Simulation summary

Compound, Symmetry, Case, Method, V/N [Å^3/atom], experiment
NbGa₂, "P6/mmm, no. 191", -, GGA-PBE, 16.3, -
β′-MgAg, -, -, GGA-PBEsol, 17.7, volume 18.00 Å³/atom (diffraction)
3C-germanium carbide, -, -, GGA-PBEsol, 11.9, -
beryllium telluride, "F-43m, no. 216", at 6 GPa, LDA, 19.8, -
magnesium cyanamide, "R-3m, no. 166", +2.4% biaxial strain in the (0001) plane, MACE-MPA-0 (machine-learned potential), 12.0, -
SrAlGeH, "P3m1, no. 156", -, SevenNet-0 (machine-learned potential), 19.9, -
rutile ZnF2, P42/mnm, -, LDA, 11.2, volume 11.55 Å³/atom (diffraction)
wurtzite BAs, P63mc, -, GGA-PBE, 13.9, BAs (F-43m): volume 13.63 Å³/atom (diffraction)
merenskyite (palladium ditelluride), -, -4.5% uniaxial strain along [11-20], WC, 24.3, "unstrained PdTe2 (P-3m1): volume 23.90 Å³/atom (113 K, diffraction)"
Nb₂MoN₃, "P-6m2, no. 187", -, PET-MAD-S 1.6 (machine-learned potential), 10.6, -
TaAg₃, "Pm-3m, no. 221", -, optB86b-vdW, 17.5, -
antifluorite potassium telluride, -, -, PET-OMAD-S (machine-learned potential), 44.2, volume 45.15 Å³/atom (diffraction)